DFT results

rVV10 predicts that Sn4As3 [R-3m] has an energy of formation of -0.08 eV/atom.
When Na2ZnGe2S6 (Cc) is measured, the band gap is 3.25 eV. G0W0@HSE06 gives Na2ZnGe2S6 [Cc] (on the r2SCAN structure) a calculated band gap of 4.41 eV.
r²SCAN+D3 gives cubic Mg2Ge a volume of 21.1 Å³/atom.
Experiment gives Cr3Ga (Pm-3n) a = 4.64 Å (Cr3Si type). PBEsol gives A15 Cr3Ga [Pm-3n] a lattice constant a of 4.535 Å.
Experimentally, CdCr2O4 (Fd-3m) has an electronic permittivity of 4.6 (cubic spinel, single crystal, infrared reflectivity fit). HSE06 predicts that spinel CdCr2O4 [Fd-3m] (on the r2SCAN+rVV10 structure) (remark: on the structure from r²SCAN+rVV10) has an electronic permittivity of 4.45.
r²SCAN-L predicts that alpha-Na3PS4 has an energy of formation of -1.01 eV/atom.
In the lab, Cu2CdSnSe4 (I-42m) shows a band gap of 0.96 eV. HSE06 gives stannite Cu2CdSnSe4 [I-42m] a calculated band gap of 0.69 eV.
In experiments on Tl3TaS4 (I-43m), the optical gap is 2.6 eV (optical transmittance edge). LDA predicts that Tl3TaS4 [I-43m] has a calculated least direct gap of 2.22 eV.
Experimentally, YGa (Cmcm) has a volume of 23.79 Å³/atom (diffraction). RPBE gives YGa [Cmcm] a volume of 24.8 Å³/atom.
LDA predicts that Hg3AsS4Br [No. 186] has an energy of formation of -0.24 eV/atom.
When FeOCl (Pmmn) is measured, the formation enthalpy is -411 kJ/mol (powder, 298.15 K, HCl solution calorimetry). LAK gives FeOCl [Pmmn] an energy of formation of -1.60 eV/atom.
In experiments on PdS2 (Pbca), the volume is 18.99 Å³/atom (diffraction). MACE-MPA-0 (a learned potential that was trained on PBE), at its own relaxed structure and not DFT's predicts that orthorhombic PdS2 [No. 61] has a volume of 22.7 Å³/atom.
In the lab, Sr4V2O4(Se2O5)(SeO3)4 (Fdd2) shows a volume of 14.90 Å³/atom (296 K, diffraction). PBE predicts that Sr4V2O4(Se2O5)(SeO3)4 [Fdd2] has a volume of 16.1 Å³/atom.
In the lab, Na2SO4 (Fddd) shows a = 5.868, b = 9.829, c = 12.302 Å (diffraction, on the paper's own axes). r²SCAN+rVV10 gives thenardite (Na2SO4) a lattice constant a of 5.823 Å, a lattice constant b of 9.641 Å and a lattice constant c of 12.211 Å.
Experimentally, RbClO3 (R3m) has a formation enthalpy of -392.4 kJ/mol, or -0.8134 eV/atom (298 K). PBE+D3 gives RbClO3 [No. 160] an energy of formation of -0.82 eV/atom.
In experiments on ZrGeO4 (I41/a), a = 4.871, c = 10.57 Å (scheelite). PBE gives scheelite ZrGeO4 a lattice constant a of 4.912 Å and a lattice constant c of 10.698 Å.
Measurements on SrS (Fm-3m) find a refractive index of 2.107 (at 589 nm, tabulated sodium D-line value). revPBE gives rocksalt SrS [No. 225] (remark: of the electrons alone, at long wavelengths) a refractive index of 2.12 and a birefringence of 0.000.
Experiment gives Mg4Ta2O9 (P-3c1) a volume of 10.82 Å³/atom (diffraction). SCAN predicts that corundum-type Mg4Ta2O9 [P-3c1] has a volume of 10.6 Å³/atom.
As measured, Yb (P63/mmc) has a volume of 41.63 Å³/atom (diffraction). revTPSS gives Yb [No. 225] a volume of 32.0 Å³/atom.
Experiment gives HfPtSn (F-43m) a volume of 20.94 Å³/atom (diffraction). PET-MAD (a learned potential that was trained on r²SCAN), at its own relaxed structure and not DFT's predicts that HfPtSn [No. 216] has a volume of 21.2 Å³/atom.
When RbTiO(AsO4) (Pna21) is measured, the volume is 14.89 Å³/atom (295 K, diffraction). r²SCAN+D3 gives RbTiO(AsO4) [Pna21] a volume of 14.8 Å³/atom.
rVV10 gives K3Nb2AsSe11 [No. 9] a lattice constant a of 15.110 Å, a lattice constant b of 12.981 Å, a lattice constant c of 9.994 Å and a cell angle β of 100.69 degrees.
Experiment gives ZnO (P63mc) a formation enthalpy of -348.3 kJ/mol, or -1.805 eV/atom (zincite, 298 K). MS2 gives ZnO an energy of formation of -1.41 eV/atom.
HSE06 gives B1 CrN (on the r2SCAN structure) a calculated band gap of 1.47 eV.